First-principles data

TaNi in P4/mmm / RPA@r²SCAN / enthalpy of formation -0.12 eV atom⁻¹
RbNbO$_{3}$ (rubidium niobate) in R3m, in the unit cell of KNbO$_{3}$ / r²SCAN0 / calculated direct band gap 5.538 eV
Ti$_{6}$InSn in P-6m2 / MACE-MPA-0 (machine-learned potential) / bulk elastic modulus 116 GPa
Hf2AlC MAX phase in P63/mmc / PBEsol (remark: without LO-TO splitting) / highest phonon wavenumber at q = 0 (without LO–TO splitting) 614 cm-1
Sr$_{2}$Ca$_{4}$TeSe$_{4}$S in C2 / optB86b-vdW (remark: doubtful: it includes the strain energy of another functional's geometry) / enthalpy of formation -2.07 eV atom⁻¹
In$_{2}$SnTe in I-42d / PBEsol / lowest zone-center optical phonon frequency (negative if imaginary) 31.82 cm-1 / average κ$_{L}$ at 300 K 3.717 W/m-K / in-plane (⊥ c) lattice thermal conductivity at 300 K 3.822 W/m-K / lattice thermal conductivity parallel to c (300 K) 3.506 W/m-K / orientation-averaged phonon thermal conductivity at 300 K for isotopically pure material 3.745 W/m-K
SnGeSi3 in R3m / r2SCAN (remark: doubtful) / lattice thermal conductivity parallel to c (300 K) 22.66 W/m-K
Hg$_{5}$Se$_{2}$Te$_{3}$ in R3m, +1.5% axial strain in the [1-100] direction / r2SCAN / mean transverse strain ε$_{trans}$ -0.535 %
Cs$_{3}$Cl$_{2}$Br in P-3m1 / r2SCAN / lowest zone-center optical phonon frequency (negative if imaginary) 40.88 cm-1
Li$_{3}$Tl in Fm-3m, under biaxial strain of +1% in the (111) plane / HISS / lowest zone-center optical phonon frequency (negative if imaginary) 177.6 cm-1
CsYCdSe$_{3}$ in Cmcm / HSE06 / average volume per atom 32.4 Å^3/atom [expt.: volume 30.91 Å³/atom (153 K, diffraction)]
SrMgCu$_{2}$Zn$_{2}$ in P-3m1 / PBEsol / average volume per atom 18.9 Å^3/atom
CdZn$_{3}$S$_{3}$Se in R3m / r2SCAN / enthalpy of formation -0.89 eV atom⁻¹
GaAlBP$_{3}$ in C222$_{1}$ / PET-MAD-S 1.6 (machine-learned potential) / bulk elastic modulus 101 GPa
Cu (copper) in R-3m / AM05 / average volume per atom 11.2 Å^3/atom [expt.: Cu (Fm-3m): volume 11.79 Å³/atom (293 K, diffraction)]
LaPtGaN in P4/nmm / r²SCAN+SOC / average volume per atom 17.6 Å^3/atom